tetragonal In2S3 (I41md, No. 109); GGA-PBEsol; calculated electronic band gap 1.79 eV [experimental value: In2S3 (I41/amd): band gap 2.12 eV (powder, optical characterisation)]
tetragonal IrIn6 (P4/mmm, No. 123), under 1 GPa; r2SCAN meta-GGA; unit-cell edge length a 4.572 angstrom; lattice constant c 7.925 angstrom; mass density 8.832 g/cm3; average nearest-neighbor distance ⟨d_NN⟩ 2.892 angstrom; shortest In–neighbor distance in the first coordination shell 2.756 angstrom; largest In–ligand distance in the first coordination shell 3.331 angstrom
monoclinic WAlO4 (C2/m, No. 12), -1% isotropic strain within the (010) plane; HSE06 hybrid DFT; frequency of the lowest Γ-point optical mode (negative values denote imaginary frequencies) 154.0 cm-1
CoNiAl2 (P4/mmm); r2SCAN meta-GGA; net magnetization 0.25 Bohr magnetons per atom
orthorhombic Hg4PbSe4Te (Imm2, No. 44); DFT-LDA; E_form -0.15 eV atom⁻¹
orthorhombic BaPt2Au3 (Cmmm, No. 65); AM05; calculated electronic band gap 0.00 eV
trigonal NaInRuH6 (P312, No. 149); HSE06 hybrid DFT; calculated min. direct gap 3.327 eV
orthorhombic Pd8CuAu (Cmmm, No. 65); HSE06 hybrid DFT; E_form -0.07 eV atom⁻¹
orthorhombic Cd3SeTe2 (Imm2, No. 44); HSE06 hybrid DFT (remark: doubtful: it includes the strain energy of another functional's geometry); E_form -0.63 eV atom⁻¹
orthorhombic NbMoB2 (Pmc21, No. 26); r2SCAN meta-GGA; λ 0.769; mean free path l_e of conduction electrons at room temperature 4.457 nm
orthorhombic SnO (Pmn21, No. 31), +3.6% shear, axes [100] and [001]; DD-RSH-CAM; calculated electronic band gap 2.37 eV [experimental value: unstrained SnO (P4/nmm): band gap 0.7 eV]
tetragonal CuNi4Al5 (P4/mmm, No. 123); PET-OMat-S (machine-learned potential); volume per atom 12.2 Å³ per atom
Be3CdZn2Te6 (P3m1); DFT-LDA; hole effective mass (harmonic mean over directions) 0.345 m_e
Cd7ZnS8 (P3m1); SG4; E_form -0.57 eV atom⁻¹
AuGaTe2 (I-42d), +1.2% uniaxial strain along [110]; r2SCAN meta-GGA (remark: without LO-TO splitting); highest Γ-point phonon frequency 196 cm-1
InGa4As2Sb3 (R3m), +1.5% uniaxial strain along [0001]; rev-vdW-DF2; calculated electronic band gap 0.00 eV